Simulation summary

[EAM (force field)] tetragonal AgCu2Pd (P4/mmm), +1.5% (001) biaxial strain: average volume per atom = 14.1 Å³/atom
[PET-OMat-S (machine-learned potential)] cubic KOs2S6 (Fd-3m): average volume per atom = 24.7 Å³/atom
[PBE] monoclinic CoIr2PtSi4 (Pm): average volume per atom = 14.1 Å³/atom
[PBEsol] cubic BaNbO6SrZr (F-43m): average volume per atom = 13.8 Å³/atom
[r2SCAN] L12 Ag3Au: average volume per atom = 17.3 Å³/atom
[LDA] orthorhombic SSn (Cmce): average volume per atom = 23.5 Å³/atom [expt.: SSn (Pnma): volume 24.31 Å³/atom (diffraction)]
[PBE] Mo3Fe2CoC (Fd-3m): average volume per atom = 12.0 Å³/atom
[PBE] tetragonal F2Sn (P4_12_12): average volume per atom = 20.0 Å³/atom [expt.: F2Sn (P212121): volume 18.11 Å³/atom (diffraction)]
[PBEsol] tetragonal AlNbO4 (P-4m2), at a pressure of 12 GPa: average volume per atom = 9.2 Å³/atom
[PBEsol] wurtzite GaAs (P63mc): average volume per atom = 22.7 Å³/atom [expt.: GaAs (F-43m): volume 22.59 Å³/atom (diffraction)]
[PBE] trigonal AlGa3N2P2 (P3m1): average volume per atom = 15.8 Å³/atom
[PET-OMat-S (machine-learned potential)] 15R-CSi: average volume per atom = 10.5 Å³/atom [expt.: CSi (P3m1): volume 10.34 Å³/atom (diffraction)]
[PBE+U] triclinic Li2Mo2O8V (P1): average volume per atom = 10.7 Å³/atom
[LDA] hexagonal Co3Ge2Mo3Si (P-6): average volume per atom = 12.7 Å³/atom
[PBE] trigonal Au3InPd (P3m1): average volume per atom = 20.5 Å³/atom
[r2SCAN] trigonal AlNi2 (P-3m1), ε_[11-20] = +4.5%, uniaxial: average volume per atom = 11.3 Å³/atom